Computed values

PBE+D2 gives Cu₂GaAlO₄ (space group P2/m, No. 10) (at 10 gigapascals) an electron effective mass of 0.58 electron masses.
Stillinger-Weber (force field) gives Zn2STe (space group P-4m2) (-3% biaxial strain in the (001) plane) a volume of 23.8 Å³ per atom.
GGA-PBE predicts that Sr₂Mn₂O₅ (space group P4/mmm, No. 123) (magnetic ordering: ferromagnetic) has a formation energy of -2.44 eV per atom.
When RuO2 (P42/mnm) is measured, the volume is 10.46 Å³/atom (diffraction). WC predicts that ruthenium dioxide (space group P4₂/mnm, No. 136) has a volume of 10.4 Å³ per atom.
GGA-PBE gives hcp rhenium (space group P6₃/mmc, No. 194) (under uniaxial strain of +1.6% in the [11̄00] direction, other dimensions fixed) (remark: without LO-TO splitting) a highest zone-center phonon of 112 cm⁻¹.
As measured, SrTiO3 (cubic perovskite, Pm-3m) has a smallest direct gap of 3.77 eV (single crystal, 300 K, spectroscopic ellipsometry). GW (G0W0 from PBE) gives SrTiO3 (space group R3m) a computed smallest direct gap of 3.816 eV.
GGA-PBEsol gives hexagonal barium chloride (-1.5% axial strain in the [112̄0] direction) a hole mass (harmonic mean over directions) of 1.085 m_e, an energy relative to the unstrained cell of 0.805 meV/atom and a uniaxial stress, positive in tension of -0.616 GPa.
PBE+D3(BJ) predicts that In5GaSe5S (space group P3m1) (+3% uniaxial strain along [1-100], other dimensions held) has an energy relative to the unstrained cell of 5.211 meV/atom and a uniaxial stress, positive in tension of 1.939 GPa.
As measured, PbSb2O6 (PbSb2O6 type, P-31m) at ambient pressure has a = 5.3, c = 5.37 Å. GGA-PBE gives rosiaite-type lead metaantimonate (at 4.5 gigapascals) a lattice constant a of 5.345 Å, a lattice constant c of 5.284 Å, a density of 6.944 g/cm³, a mean distance to the nearest neighbour of 2.071 Å, a shortest distance from O to its first shell of neighbours of 2.013 Å and a longest distance from O to its first shell of neighbours of 2.013 Å.
SevenNet-l3i5 (machine-learned potential) gives Hf2Ag (space group Fmmm) a volume of 20.8 Å³ per atom.
PET-OMat-S (machine-learned potential) predicts that ordered Nb₀.₅Ta₀.₅Si (space group Pmmm, No. 47) (remark: without LO-TO splitting) has a highest zone-center phonon of 383 cm⁻¹.
DFT-LDA predicts that InGa₂P₃ (space group Imm2, No. 44) (at 8 gigapascals) has a computed band gap of 1.25 eV.
GGA-PBEsol predicts that TaSbO₅ (space group I4mm, No. 107) (at 7.5 gigapascals) has a lattice constant a of 5.253 Å, a lattice constant c of 8.805 Å, a density of 5.231 g/cm³, a mean distance to the nearest neighbour of 1.862 Å, a shortest distance from O to its first shell of neighbours of 1.816 Å and a longest distance from O to its first shell of neighbours of 1.901 Å.
PET-MAD-S 1.6 (machine-learned potential) predicts that InGa₂B₂As₅ (space group I4̄m2, No. 119) has an elastic constant C44 of 65.14 GPa, a Poisson's ratio (Hill average) of 0.235, a Vickers hardness (empirical estimate) of 7.975 GPa, a longitudinal speed of sound in a polycrystal of 5.285 km/s, a transverse speed of sound in a polycrystal of 3.109 km/s and an elastic Debye temperature of 379.4 K.
optB88-vdW gives Hf₂CN (space group R3̄m, No. 166) (remark: doubtful: it includes the strain energy of another functional's geometry) a formation energy of -1.69 eV per atom.
GGA-PBE predicts that copper stannate (space group C2/m, No. 12) has a mean distance from the Cu site to its 4 nearest neighbours of 1.990 Å.
RPBE predicts that Ni₄TiSiO₈ (space group F4̄3m, No. 216) (remark: doubtful: it includes the strain energy of another functional's geometry) has a formation energy of -1.49 eV per atom.
r2SCAN meta-GGA gives tetragonal molybdenum dioxide (optimized at 5 GPa from an initial P4̄21m cell) (remark: doubtful: it includes the strain energy of another functional's geometry) an enthalpy relative to the rutile structure of -0.020 meV/atom.
GGA-PBEsol gives Cd2SSe (space group P3m1) (-1.5% uniaxial strain along [0001]) a volume of 26.1 Å³ per atom.
LAK predicts that Ti₃Hf₂C₂N₃ (space group Imm2, No. 44) has a density of states within about 0.2 eV of the Fermi level of 0.324 states/eV per atom.
GGA-PBEsol gives cubic zirconium oxysulfide (under biaxial strain of +2.25% in the (001) plane, other dimensions fixed) a computed band gap of 2.33 eV.
EAM (force field) predicts that TiTaMoCo₉ (space group P4mm, No. 99) has a shear modulus (Hill average) of 56.29 GPa, a Young's modulus (Hill average) of 152.4 GPa, an elastic constant C11 of 204.3 GPa, an elastic constant C12 of 158.7 GPa, an elastic constant C13 of 158.7 GPa and an elastic constant C33 of 203.1 GPa.
PET-MAD-S 1.6 (machine-learned potential) gives titanium monosilicide (space group Cmmm, No. 65) (under uniaxial strain of -2.4% in the [001] direction, other dimensions fixed) (remark: without LO-TO splitting) a highest zone-center phonon of 390 cm⁻¹.
GFN1-xTB (tight binding) predicts that CoNi₂Si₆ (space group I4/mmm, No. 139) ((110) plane strained biaxially by +1%) (remark: doubtful: it relaxed to a cell whose proportions differ from the given one's by over 8%) has a volume of 14.7 Å³ per atom.
GGA-PBE predicts that orthorhombic tungsten diphosphide (under biaxial strain of +2.4% in the (001) plane, other dimensions fixed) has a density of states within about 0.2 eV of the Fermi level of 0.212 states/eV per atom, an energy relative to the unstrained cell of 23.50 meV/atom and a mean in-plane stress, positive in tension of 10.02 GPa.
GGA-PBE predicts that Li₂BiNbO₆ (space group Amm2, No. 38) (under uniaxial strain of +3% in the [010] direction, other dimensions fixed) has a computed smallest direct gap of 0.466 eV.
Measurements on unstrained Li2SrSnS4 (I-42m) find a band gap of 3.1 eV (powder, optical absorption edge). PBE+D3(BJ) gives Li₂SrSnS₄ (space group I4̄2m, No. 121) (under uniaxial strain of +2.4% in the [100] direction, other dimensions fixed) a computed smallest direct gap of 2.293 eV.
GGA-PBEsol gives ScBa₂NbO₆ (space group P4/mmm, No. 123) a lattice constant a of 4.099 Å, a lattice constant c of 8.273 Å, a density of 6.075 g/cm³, a mean distance to the nearest neighbour of 2.167 Å, a shortest distance from Nb to its first shell of neighbours of 1.938 Å and a longest distance from Nb to its first shell of neighbours of 2.049 Å.
GGA-PBEsol predicts that lanthanum tantalate (space group P4̄m2, No. 115) has a density of 8.638 g/cm³, a mean distance to the nearest neighbour of 2.156 Å, a lattice constant a of 3.601 Å, a lattice constant c of 5.691 Å and a mean distance from the La site to its 4 nearest neighbours of 2.284 Å.
In experiments on KBr (Fm-3m), the bulk modulus is 14.8 GPa (rocksalt, 293 K). PBE+D3(BJ) predicts that rock-salt potassium bromide has a bulk modulus of 16 GPa.
LAK predicts that BaCaTa₂O₆ (space group P4/mmm, No. 123) (at 10 gigapascals) has a density of states within about 0.2 eV of the Fermi level of 0.235 states/eV per atom.
DFT-LDA predicts that La₂PbSnO₆ (space group R3̄, No. 148) ((0001) plane strained biaxially by -1%) has a volume of 15.1 Å³ per atom.